Calculated properties

K2Ag2SnSe4 [P2/c] by r2SCAN+rVV10 → density 4.89 g/cm^3, signed distance to the hull of all other phases (positive above) -5 meV atom⁻¹, cohesive energy 3.23 eV per atom [experimental value: K2Ag2SnSe4 (monoclinic): density 4.845 g/cm³ (single crystal, from X-ray cell)]
(130) HfRh2Si surface [Cmcm] by RPBE → RPBE adsorption energy of H -0.652 eV, DFT-RPBE CO adsorption energy -1.67 eV, E_ads(H) − E_ads(CO) (RPBE) 1.02 eV
IrPrCl [P-3m1] by r2SCAN+D4 → E_exf 11.9 meV Å⁻², E_exf (no vdW term) 1.9 meV Å⁻²
ordered MgTe0.2S0.8 [I4/mmm] by HSE06 → computed bandgap energy 2.39 eV
Cs2SiB4O9 [C2] by r2SCAN → bulk modulus B 41 GPa
ordered HgTe0.25Se0.75 [Pmn21] by HSE06 → computed bandgap energy 0.00 eV
ZrNF [P21/c] by HSE06 → net spin moment 0.00 Bohr magnetons per atom
Pb31FeSe32 [Pm-3m] by r2SCAN+rVV10 → shear modulus 30 GPa, E 77 GPa
Ti3Al2O [P4132], (310) surface by r2SCAN → surface energy per unit area 2.05 J/m2
SrTi2Nb2O6 [P4/mmm] by HSE06 → atomic volume 12.1 Å³/atom
tetragonal BaO2 [I4/mmm] by HSE06 → computed lowest direct bandgap 3.82 eV, computed band gap in the presence of spin-orbit coupling 3.81 eV
AgSb2F12 [P-1] by r2SCAN+rVV10 → shear modulus 11 GPa, E 28 GPa
TlGd [P4/mmm] by r2SCAN → density 10.95 g/cm^3, signed distance to the hull of all other phases (positive above) -66 meV atom⁻¹, cohesive energy 3.53 eV per atom, DOS at EF 0.62 per eV per atom
BiAsSe3 [R3m] by HSE06 → computed lowest direct bandgap 0.82 eV, computed band gap in the presence of spin-orbit coupling 0.52 eV
(100) IrSbSe4 surface [C2/m] by r2SCAN+rVV10 → electron affinity at the semilocal level 4.86 eV, semilocal ionisation potential IP = E_vac − EV 5.50 eV
ordered Mg0.5Hg0.5Te [R3m] by G₀W₀@r2SCAN (with r2SCAN's spin-orbit coupling added) → computed Eg^dir (G0W0+SOC) 0.96 eV, computed energy difference between the lowest direct and fundamental quasiparticle gaps (G₀W₀ including spin–orbit coupling) 0.00 eV
GaZnON [Pca21] by r2SCAN → net spin moment 0.00 Bohr magnetons per atom
InScTe2 [R-3m], neutral In vacancy, In-rich growth conditions by r2SCAN → energy of formation -0.26 eV
Sn2BaO5 [Cmce] by HSE06 → net spin moment 0.00 Bohr magnetons per atom
(0001) Zr3Hf2N4 surface [P-3m1] by RPBE (remark: on (0001), with the saddle 1.91 eV below the gas) → dissociative adsorption barrier of gas-phase CO (RPBE) 0.00 eV
CuMnO2 [C2/m] by r2SCAN+U → bulk modulus B 129 GPa [experimental value: bulk modulus 116 GPa (monoclinic distorted delafossite, powder, synchrotron XRD in diamond anvil cell)]
ZnNi4Ca [P-6m2] by r2SCAN+rVV10 → shear modulus 65 GPa, E 167 GPa
In5RuY [P4/mmm] by r2SCAN → computed bandgap energy 0.00 eV
α-Al4SiC4 by r2SCAN → energy cost of the most favourable interchange of two atoms of different species -0.82 eV
Ho2Rh3Si5 [Ibam], (211) surface by r2SCAN → surface energy per unit area 1.58 J/m2
MoCoP2 [P63/mmc], (11-28) surface, no spin by PBEsol → WF 4.95 eV
SiTe [Cmc21] by r2SCAN → electron density-of-states effective mass 0.47 m_e, DOS effective mass md* for holes 1.69 m_e, closest approach in energy of the next band to the lowest conduction band in the vicinity of the CBM 1.07 eV, effective electron mass mn* in the direction of lowest mass 0.15 m_e, maximum directional electron effective mass 0.40 m_e, magnitude of the exchange splitting of the conduction band edge 0.00 eV
Bi3Ag [Cmcm] by rev-vdW-DF2 → net spin moment 0.00 Bohr magnetons per atom
BaIrGa3 [Cmcm], (110) surface, slab: large by RPBE → RPBE adsorption energy of H -0.249 eV, DFT-RPBE CO adsorption energy -1.24 eV, E_ads(H) − E_ads(CO) (RPBE) 0.99 eV
Mo2Ti2C3 [C2/m], single fluorine impurity atom by r2SCAN → E_sol(F_C) -2.32 eV, solution energy of F on the C site at saturation 2.13 eV, ΔV per F-for-C substitution 2.4 Å³
(100) FeCs2O4 surface [Pnma] by r2SCAN → surface energy per unit area 0.26 J/m2
WZr3N6 [Cmc21] by r2SCAN+rVV10 → net spin moment 0.00 Bohr magnetons per atom